{"formula": "SiGe7", "sg": "P3m1, trigonal", "xc": "optB86b-vdW", "formation energy per atom [eV/atom]": 0.0}
{"formula": "FeZnAsCl", "sg": "Cm, monoclinic", "case": "+2.4% biaxial strain in the (001) plane, other dimensions held", "xc": "DFT-LDA", "computed electronic band gap [eV]": 0.0}
{"formula": "NaCl-type potassium iodide", "case": "at 4 GPa", "xc": "r2SCAN meta-GGA", "cell volume per atom [Å3/atom]": 37, "measured": "KI (Fm-3m) at ambient pressure: volume = 44.09 Å³/atom (diffraction)"}
{"formula": "Li2NbBiO6", "sg": "R3, rhombohedral", "case": "+4.5% biaxial strain in the (0001) plane, other dimensions held", "xc": "optB88-vdW", "strain energy [meV/atom]": 32.82, "average in-plane stress (tensile positive) [GPa]": 8.820}
{"formula": "Sc3TiN4", "sg": "Pm-3m", "xc": "DFT (PBE)", "remark": "without LO-TO splitting", "highest Γ-point phonon frequency [cm-1]": 557}
{"formula": "Zr2MnCoSe2", "sg": "R3m, rhombohedral", "case": "-3% biaxial strain in the (0001) plane", "xc": "MACE-MPA-0 (machine-learned potential)", "cell volume per atom [Å3/atom]": 17}
{"formula": "Na2InBC2", "sg": "P-6m2, hexagonal", "xc": "DFT (PBEsol)", "average DOS within approximately ±0.2 eV of the Fermi level [states/eV per atom]": 0.228}
{"formula": "rhodium triantimonide", "sg": "Im-3, cubic", "case": "-2.4% biaxial strain in the (001) plane", "xc": "revTPSS", "strain energy [meV/atom]": 20.21, "average in-plane stress (tensile positive) [GPa]": -5.678}
{"formula": "Ga3AlPAs3", "sg": "Cm", "xc": "GLLB-SC", "computed electronic band gap [eV]": 1.7}
{"formula": "HfW3Si3Ge", "sg": "Pm, monoclinic", "xc": "MACE-MPA-0 (machine-learned potential)", "min. optical phonon freq. at Γ (imag. as negative) [cm-1]": 36.45}
{"formula": "In3Al2BN6", "sg": "Cm", "xc": "DFT (PBEsol)", "computed electronic band gap [eV]": 0.9}
{"formula": "Li3PS4", "sg": "I-42m", "xc": "DFT (PBE)", "cell volume per atom [Å3/atom]": 20}
{"formula": "GaBN2", "sg": "Pmm2, orthorhombic", "case": "on the lattice of AlBN2", "xc": "vdW-DF", "remark": "doubtful", "hole eff. mass (directional harmonic avg.) [m_0]": 0.766}
{"formula": "B2Al3P2As3", "sg": "Imm2, orthorhombic", "xc": "DFT (PBEsol)", "min. optical phonon freq. at Γ (imag. as negative) [cm-1]": 64.60}
{"formula": "GeSi9", "sg": "I-4m2", "case": "-1.6% uniaxial strain along [100]", "xc": "Tersoff (force field)", "strain energy [meV/atom]": 2.258, "uniaxial normal stress (compression negative) [GPa]": -2.208}
{"formula": "CdMn2ZnSe4", "sg": "Pm, monoclinic", "case": "+1.5% biaxial strain in the (100) plane", "xc": "MACE-MPA-0 (machine-learned potential)", "strain energy [meV/atom]": 2.824, "average in-plane stress (tensile positive) [GPa]": 1.136}
{"formula": "WCu", "sg": "P4/nmm, tetragonal", "xc": "AM05", "average DOS within approximately ±0.2 eV of the Fermi level [states/eV per atom]": 0.532, "Fermi velocity averaged over the Fermi surface [10⁵ m/s]": 3.962}
{"formula": "AlCu", "sg": "R-3m, rhombohedral", "case": "+2.4% biaxial strain in the (10-10) plane", "xc": "DFT (PBE)", "cell volume per atom [Å3/atom]": 14, "measured": "unstrained AlCu (C2/m): volume = 14.03 Å³/atom (diffraction)"}
{"formula": "InH3", "sg": "Pm-3m", "xc": "revPBE", "average DOS within approximately ±0.4 eV of the Fermi level [states/eV per atom]": 0.115}
{"formula": "Fe2AlB2 MAB phase", "case": "+1.6% biaxial strain in the (001) plane", "xc": "revPBE", "net magnetic moment μ [Bohr magnetons per atom]": 0.5, "measured": "unstrained Fe2AlB2 (orthorhombic Fe2AlB2 type, Cmmm): saturation moment per atom = 0.5 μB (powder, SQUID magnetometry)"}
{"formula": "MnCr2S4", "sg": "C2/m", "case": "+2.4% uniaxial strain along [010]", "xc": "PW91+U", "net magnetic moment μ [Bohr magnetons per atom]": 0.1, "measured": "unstrained MnCr2S4 (spinel, Fd-3m): saturation moment per atom = 0.186 μB (low temperature, canted Mn sublattice)"}
{"formula": "beta-silicon nitride", "sg": "P63/m, hexagonal", "case": "+1.5% uniaxial strain along [0001], other dimensions held", "xc": "HSE06@PBE", "computed electronic band gap [eV]": 5.5, "measured": "unstrained Si3N4 (amorphous): band gap = 5.0 eV (approximate value)"}
{"formula": "rock-salt titanium carbide", "sg": "Fm-3m, cubic", "xc": "DFT (PBE)", "total DOS at the Fermi energy [states/eV per atom]": 0.154}
{"formula": "NiAl2", "sg": "I4/mmm, tetragonal", "case": "-0.5% biaxial strain in the (001) plane", "xc": "DFT-LDA", "average DOS within approximately ±0.2 eV of the Fermi level [states/eV per atom]": 0.269, "Fermi velocity averaged over the Fermi surface [10⁵ m/s]": 7.903}